MnFeNi6 in P4/mmm, +1.2% biaxial strain in the (110) plane by GGA-PBEsol -> volume 10.9 Å3/atom
HfCl3 (hafnium chloride) in P63/mcm, at 2 GPa by DFT-LDA -> volume 21.6 Å3/atom
La2TiO5 (lanthanum titanium oxide) in Pnma by GGA-PBE -> volume 15.7 Å3/atom; vs experiment: volume 15.46 Å³/atom (293 K, diffraction)
L10 PdFe in P4/mmm by GGA-PBE -> volume 14.0 Å3/atom
ordered CdHf0.5Zr0.5O3 in Fm-3m by SevenNet-0 (machine-learned potential) -> volume 14.0 Å3/atom
rocksalt YP by GGA-PBE -> volume 22.8 Å3/atom; vs experiment: volume 22.57 Å³/atom (diffraction)
ordered Cd0.875Hg0.125S in Cm, +2% biaxial strain in the (010) plane by GGA-PBEsol -> volume 25.3 Å3/atom
ordered Ta0.5Nb0.5P in P-6m2 by GGA-PBE -> volume 16.0 Å3/atom